[r2SCAN] Ge5Si11 [Cm], neutral Ge vacancy (site 2 of 5), 32-atom cell: avg. 1NN radial relaxation around the defect (+ outward, − inward) = -0.078 Å, maximum host-atom displacement = 0.292 Å
[HSE06] LiNbO3-type NiTiO₃ (remark: not the ground state): computed widest DOS gap near the Fermi level E_F = 3.863 eV, computed energy of the lowest unoccupied state relative to the highest occupied state = 3.863 eV, largest atomic spin magnetic moment = 1.731 μ_B; vs experiment: NiTiO3 (R-3): ordered moment 2.25 μB (for Ni)
[HSE06] Ti₂Co₃Ge (titanium cobalt germanide) [#194]: DOS near E_F (about ±0.4 eV) = 0.606 states/eV per atom
[SCAN+rVV10] AgAuCd₄Ga₂O₈ [#5] (remark: doubtful: it includes the strain energy of another functional's geometry): ΔH_mix relative to AgCd₂GaO₄ (Aem2) and AuCd₂GaO₄ (Aem2) = -0.499 meV per atom
[r²SCAN+rVV10] La₂YNi₂B₂N₃ [#139]: V/N = 13.3 Å³ per atom
[PET-OMAD-S (machine-learned potential)] KCaAs [P4/nmm]: shear modulus (VRH average) = 10.87 GPa, polycrystalline Young's modulus (Hill) = 28.08 GPa, elastic stiffness constant C11 = 45.44 GPa, elastic stiffness constant C12 = 3.26 GPa, elastic stiffness constant C13 = 17.13 GPa, elastic stiffness constant C33 = 36.16 GPa
[r²SCAN+D3(BJ)-ATM] IrP₂ (iridium phosphide) [#14], (010) surface, 14.5 Å thick film: γ_surf = 2.12 J m-2
[LDA] CoPbO₆At [#149], Hᵢ× defect, 27-atom simulation cell (remark: doubtful: the moment doesn't fit the electron count, so bands are partly filled on this k-mesh): net μ_spin per cell = 0.852 μ_B, largest atomic spin magnetic moment = 0.449 μ_B